We ran PET-MAD-S 1.6 (machine-learned potential) on Ta3HfC4 (space group No. 221) and found that its volume per atom is 11.4 Å³ per atom.
When In3NP2 (space group No. 44) is calculated with PBEsol, the enthalpy of formation is -0.07 eV/atom.
We ran PBEsol on rock salt TiC and found that its volume per atom is 9.9 Å³ per atom. In the lab, it shows a volume of 10.13 Å³/atom (diffraction).
When Cu (space group Fm-3m) is calculated with LDA, the elastic modulus C44 is 97.30 GPa, the isotropic Poisson ratio (VRH) is 0.347, the polycrystalline longitudinal sound velocity is 5.271 km/s, the S-wave velocity of the polycrystalline material is 2.549 km/s and the ΘD (elastic) is 383.8 K. Experiment gives it a C44 of 75 GPa (from elastic measurements), a Poisson's ratio of 0.35 (fcc, 293 K), a longitudinal speed of sound of 4760 m/s (fcc), a transverse speed of sound of 2.325 km/s (293 K) and a Debye temperature of 315 K (3-layer polytype, calorimetric, Debye curve matched to heat capacity at half of 3R).